Crystal	Symmetry	Case	Theory	Result	measured
MoS₃	P1̄, No. 2	-	r2SCAN+rVV10	formation enthalpy -0.73 eV atom⁻¹	MoS3 (phase not stated): formation enthalpy = -61.2 kcal/mol (298 K)
MgTiO₂	R3m, No. 160	-	HSE	computed lowest direct bandgap 2.35 eV; mass per unit volume 4.64 g cm⁻³; energy above the lowest-energy combination of other phases 115 meV per atom	-
MnFe₄N₅	I4̄m2, No. 119	-	r²SCAN	compression modulus 163 GPa	-
cementite-type Co₃C	-	-	r²SCAN	shear modulus 70 GPa; E 192 GPa	-
Sr₅GeAs₂	I4̄, No. 82	-	r²SCAN	magnetic moment 0.00 Bohr magnetons per atom	-
V2Mn3C3	R-3m	no spin	r²SCAN	formation enthalpy -0.03 eV atom⁻¹	-
MgHfAl	P3, No. 143	-	r²SCAN	formation enthalpy -0.27 eV atom⁻¹	-
elpasolite Rb₂KScF₆	Fm3̄m, No. 225	-	r²SCAN	mean atomic volume 18.4 A^3/atom	volume = 18.34 Å³/atom (300 K, diffraction)
Ca₃SnO₄	P2₁/c, No. 14	-	r²SCAN	magnetic moment 0.00 Bohr magnetons per atom	-
BiTiSiO₅	P1, No. 1	-	r2SCAN+U+rVV10	formation enthalpy -2.63 eV atom⁻¹	-
YFe₂SiC	Cmcm, No. 63	-	GGA-PBEsol	shear modulus 99 GPa; E 253 GPa	-
AuGe2BO6	P-1	-	r²SCAN	formation enthalpy -1.67 eV atom⁻¹	-